C2HO2Br3 (C2/c): theory against experiment

Volume
- lab: 19.52 Å³/atom (133 K, diffraction)
- calculated, r²SCAN+rVV10: 18.78 Å³/atom